According to MACE-MPA-0 (machine-learned potential), Co4Ir2MoW (No. 38) (+0.5% biaxial strain in the (001) plane) has a V/N of 12.8 Å3/atom.
According to LDA, Li2NaCs2Br5 (No. 1) (P1 order) (remark: doubtful: it includes the strain energy of another functional's geometry) has an E_f of -1.88 eV per atom.
According to mBEEF, SrUO4 (No. 166) has a hole conductivity effective mass (directional harmonic mean) of 1.559 mₑ.
At the PBEsol level, TaMn4PtC2 (Immm) shows a net magnetization of 0.13 Bohr magnetons per atom.
According to r2SCAN, Cu2NaAsSe4 (No. 111) (on the lattice of AgCu2AsSe4) (remark: doubtful: it relaxed to a cell whose proportions differ from the given one's by over 8%) has a 589 nm reflectivity of 43.47 %, an index of refraction n for 589 nm light of 2.199, an optical extinction coefficient at a wavelength of 589 nm of 2.308, an index of refraction n for 193 nm light of 1.784 and an optical extinction coefficient at a wavelength of 193 nm of 1.669.
At the PBEsol level, Nb2NiLaO7I (No. 123) shows a DOS within ~0.4 eV of E_F of 0.136 states/eV per atom.
According to HSE06, Zn2Hg2SeTe3 (No. 156) has a computed minimum direct band gap of 0.348 eV.
At the vdW-DF-cx+U level, KGdTe2 (R-3m) shows a V/N of 35.3 Å3/atom. Measurements on it find a volume of 35.66 Å³/atom (diffraction).
According to PBEsol, Sn3Si5 (No. 25) has a V/N of 24.9 Å3/atom.
According to r2SCAN, Na2ScMnO4 (P2/m) has a net magnetization of 0.50 Bohr magnetons per atom.
According to PET-OMat-S (machine-learned potential), Mo10W (No. 12) has an E_f of 0.00 eV per atom.
At the PBEsol level, Ag7Rh (No. 225) shows a DOS within ~0.4 eV of E_F of 0.460 states/eV per atom, a Hill-averaged shear modulus G_H of 36.77 GPa, an E_Hill of 101.1 GPa, a maximum zone-centre phonon frequency ω_max of the modelled cell of 194.1 cm⁻¹, a Poisson's ratio (Voigt–Reuss–Hill average) of 0.374 and an isotropic aggregate V_P of 4.081 km s⁻¹.
According to PBEsol+DMFT, RhNiTlCl6 (No. 162) has a largest screened d-shell local moment in the paramagnetic phase of 1.854 Bohr magnetons and a maximum short-time (τ = 0) d-shell moment of 1.893 Bohr magnetons.
According to PBEsol, Pt6Ca2Si (No. 12) (remark: without LO-TO splitting) has an ω_max(Γ) of 419 cm⁻¹.
According to r2SCAN+rVV10, ZnGeO3 (zinc metagermanate) (No. 155) has a V/N of 9.7 Å3/atom.
According to r2SCAN+SOC, MgZnPt6 (Fm-3m) (-1.6% biaxial strain in the (111) plane) has a DOS within ~0.2 eV of E_F of 0.842 states/eV per atom, an energy difference ΔE with respect to the unstrained lattice of 9.943 meV per atom and a mean biaxial stress (tension positive) of -7.007 GPa.
At the LDA level, AuPd2Pt (No. 123) (+1% biaxial strain in the (001) plane) shows a V/N of 14.9 Å3/atom.
At the PBEsol level, CdLi2SiSe4 (No. 121) shows a bulk modulus K of 38 GPa.
At the r2SCAN+D3(BJ) level, Bi3SbS2Te4 (R3m) shows a computed minimum direct band gap of 0.830 eV.
At the DD-RSH-CAM level, TiBaAs2O8 (No. 147) shows a computed band gap of 6.27 eV.
At the optB88-vdW level, IrCaNaH6 (No. 129) shows an energy relative to the ordered F-43m structure of 6.979 meV per atom.
At the HSE06 level, SrCsSb (No. 194) shows an E_f of -0.78 eV per atom.
At the PBEsol level, ZnLi2Si (No. 216) (remark: without LO-TO splitting) shows an ω_max(Γ) of 405 cm⁻¹.
At the PBEsol+SOC level, CoW (Pm-3m) (on the lattice of CoFe) shows a net magnetization of 0.00 Bohr magnetons per atom.
At the PBE0 level, Rb4K8SbAsBi2 (Imm2) (at 2 GPa) shows a computed band gap of 1.21 eV.
According to r2SCAN+D3(BJ), SeO2 (Cc) (remark: doubtful) has an electron band mass of 1.51 mₑ.
At the PBEsol level, AlIn3P3Sb (No. 6) shows a V/N of 26.2 Å3/atom.
At the vdW-DF-cx level, Pd5In (Cmmm) shows a DOS within ~0.2 eV of E_F of 0.900 states/eV per atom.
At the PET-MAD-S 1.6+D3(BJ) (machine-learned potential) level, IrTeF (P3m1) shows a bulk modulus K of 65 GPa.
According to r2SCAN, NbLu3O7 (No. 62) has a V/N of 12.7 Å3/atom.
At the WC level, LuMg2SbO6 (No. 146) shows a hole conductivity effective mass (directional harmonic mean) of 2.683 mₑ.
At the PET-OMat-S (machine-learned potential) level, AlGa7N4P4 (No. 156) shows a V/N of 16.1 Å3/atom.